DFT results

Within r²SCAN+SOC, Cu₂Ga₂SeTe₃ (C2, #5) ((001)-plane biaxial strain: -3.6%, cell clamped out of plane) is found to have a calculated band gap Eg of 0.80 eV. Ta₃ZrW₂C₃ (P3m1, #156) was studied in r²SCAN+rVV10, where its DOS within ~0.2 eV of EF equals 0.448 states/eV per atom. LiAgMoO₄ (I4̄, #82) was studied in SevenNet-0 (machine-learned potential) (remark: without LO-TO splitting), where its maximum zone-center phonon frequency (no LO-TO splitting) equals 819 cm-1. NaLiAg₂HfS₄ (P4̄2m, #111) was studied in AM05, where its average ε∞ equals 4.352, its static refractive index n(0) averaged over directions equals 2.086 and its birefringence Δn (ne − no) equals -0.220. Within TASK, Sr2SbH (P4/nmm) (on the lattice of Ca2SbH) is found to have a calculated Eg^dir of 1.634 eV. HfSnPt₂Se₈ (P2/m, #10) (uniaxial strain ε = +1.2% along [100]) was studied in HSE06+D3(BJ), where its atomic volume equals 22.2 Å³ per atom. Within PBEsol, Hf2N2Se (P63/mmc) (+1.5% biaxial strain in the (0001) plane, other dimensions held) is found to have an E_strain of 8.525 meV atom⁻¹ and a mean in-plane stress σ∥ (positive = tensile) of 5.992 GPa. Al₂Ga₃P₃Se₃ (Pm, #6) was studied in HSE06, where its calculated band gap Eg equals 1.82 eV. RbCuTe (P-6m2) was studied in LDA, where its formation energy from the elements equals -0.54 eV per atom. HfTiGe₂O₈ (I4̄, #82) (pressurized to 8 GPa) was studied in HSE06, where its calculated band gap Eg equals 4.43 eV. Within TM, NiAgIn (F-43m) is found to have a formation energy from the elements of 0.17 eV per atom. Within r2SCAN, 2H-ScCuO₂ (P6₃/mmc, #194) (pressurized to 2.5 GPa) is found to have an atomic volume of 12.6 Å³ per atom. Experiment gives ScCuO2 (P63/mmc) at ambient pressure a volume of 12.79 Å³/atom (300 K, diffraction). Nb₂Os₃Sn₂ (R3m, #160) was studied in mBEEF, where its formation energy from the elements equals -0.16 eV per atom. Ca₃PtO₄ (I4/mmm, #139) was studied in MACE-MPA-0 (machine-learned potential) (remark: without LO-TO splitting), where its maximum zone-center phonon frequency (no LO-TO splitting) equals 653 cm-1. Within SevenNet-0 (machine-learned potential), TiNbO₄ (I4̄m2, #119) (uniaxial strain ε = +2% along [001]) (remark: without LO-TO splitting) is found to have a maximum zone-center phonon frequency (no LO-TO splitting) of 474 cm-1. MgZn₅Se₄Te₂ (P31m, #157) was studied in SevenNet-l3i5 (machine-learned potential), where its B0 equals 50 GPa.